Simulation summary

When CrTi₃Ge₄ in R3̄m, No. 166 is calculated with r2SCAN (remark: doubtful: it includes the strain energy of another functional's geometry), the ΔE_f is -0.32 eV per atom.
When WTaN in P4/nmm, No. 129 is calculated with r2SCAN, the ΔE_f is -0.83 eV per atom.
When Ag₄SrGe₃ in P4/mmm, No. 123 is calculated with MACE-MPA-0 (machine-learned potential), the ΔE_f is -0.15 eV per atom.
When Ge₂BiSc₃Te₈ in Pm, No. 6 is calculated with PET-MAD-S 1.6 (machine-learned potential) (remark: doubtful: it includes the strain energy of another functional's geometry), the ΔE_f is -0.80 eV per atom.
We ran HSE06 on TaWTe₄ in Cmm2, No. 35 (remark: doubtful: it includes the strain energy of another functional's geometry) and found that its ΔE_f is -0.27 eV per atom.
When Fe2ZrSn2 in I4/mmm is calculated with r2SCAN (remark: doubtful: it includes the strain energy of another functional's geometry), the ΔE_f is 0.05 eV per atom.
When BaSr4Ca4 in I4/mmm is calculated with TM (remark: doubtful: it includes the strain energy of another functional's geometry), the ΔE_f is 0.02 eV per atom.
When SnAlCo in I4mm, No. 107 is calculated with PBEsol, the ΔE_f is -0.02 eV per atom.
We ran PBEsol on CoCr₃Mn in I4mm, No. 107 and found that its ΔE_f is 0.10 eV per atom.
When BaZrIrAl in F-43m is calculated with PBEsol, the ΔE_f is -0.01 eV per atom.
When GaIn₄PAs₄ in Imm2, No. 44 is calculated with PBEsol+D3(BJ) (remark: doubtful: it includes the strain energy of another functional's geometry), the ΔE_f is -0.15 eV per atom.
When BiFeLaBaO₆ in Cm, No. 8 is calculated with PBEsol, the ΔE_f is -2.15 eV per atom.
When PbSn₃Ag₂ in Pn3̄m, No. 224 is calculated with SCAN+rVV10 (remark: doubtful: it includes the strain energy of another functional's geometry), the ΔE_f is 0.11 eV per atom.
We ran r²SCAN+D3(BJ) on Re₂Ti₂S₇Te in Pm, No. 6 and found that its ΔE_f is -1.00 eV per atom.
When Tl₄Sb₃PS₄ in Cm, No. 8 is calculated with BEEF-vdW (remark: doubtful: it includes the strain energy of another functional's geometry), the ΔE_f is -0.17 eV per atom.
We ran PET-OMat-S (machine-learned potential) on Ga₂Nb₂Fe in P4/mbm, No. 127 and found that its ΔE_f is -0.13 eV per atom.
We ran LDA on CsCN in Pmmn, No. 59 and found that its ΔE_f is -0.24 eV per atom. Measurements on CsCN (Pm-3m) find a formation enthalpy of -121 kJ/mol (298.15 K).
We ran mBEEF on Pb2MgSbP in Cmc21 (remark: doubtful: it includes the strain energy of another functional's geometry) and found that its ΔE_f is -0.12 eV per atom.
We ran HSE06 on Ni₂TaZn in P4/mmm, No. 123 and found that its ΔE_f is -0.19 eV per atom.
We ran PET-MAD-S 1.6 (machine-learned potential) on Ga3Al2P4As in R3m and found that its ΔE_f is -0.59 eV per atom.
When RhSr₃C₃P₂N in Pm, No. 6 is calculated with AM05 (remark: doubtful: it includes the strain energy of another functional's geometry), the ΔE_f is -0.28 eV per atom.
When W₃Se₅Te in Cm, No. 8 is calculated with RPA@r²SCAN (remark: doubtful: it includes the strain energy of another functional's geometry), the ΔE_f is -0.54 eV per atom.
When UAg2 in Cmcm is calculated with PBEsol, the ΔE_f is 0.55 eV per atom.
When Mn₂Zr in Fd3̄m, No. 227 is calculated with r2SCAN, the ΔE_f is 0.00 eV per atom. Experimentally, Mn2Zr (P63/mmc) has a formation enthalpy of -66.6 kJ/mol, or -0.2301 eV/atom (high-temperature drop calorimetry).
We ran r2SCAN on ordered Hf₀.₈Zr₀.₂Ir in P4/mmm, No. 123 and found that its ΔE_f is -0.99 eV per atom.
When VNaN₂ in Fd3̄m, No. 227 is calculated with LDA, the ΔE_f is -0.71 eV per atom.
When HfZrTaTe6 in P3m1 is calculated with HSE06+D3(BJ) (remark: doubtful: it includes the strain energy of another functional's geometry), the ΔE_f is -0.76 eV per atom.
We ran HSE06 on Be2Si2P3Bi in C2 and found that its ΔE_f is -0.19 eV per atom.
When Pt₆CoW in Fmmm, No. 69 is calculated with r2SCAN (remark: doubtful), the ΔE_f is -0.20 eV per atom.
We ran MACE-MPA-0+D3(BJ) (machine-learned potential) on NbHfSrLiO₆ in F4̄3m, No. 216 and found that its ΔE_f is -3.05 eV per atom.
We ran MS0 on HgLiRbTe₂ in I4̄m2, No. 119 and found that its ΔE_f is -0.86 eV per atom.
We ran GAM on Pd₈Pt₄TiZr₃ in I4/mmm, No. 139 and found that its ΔE_f is -0.71 eV per atom.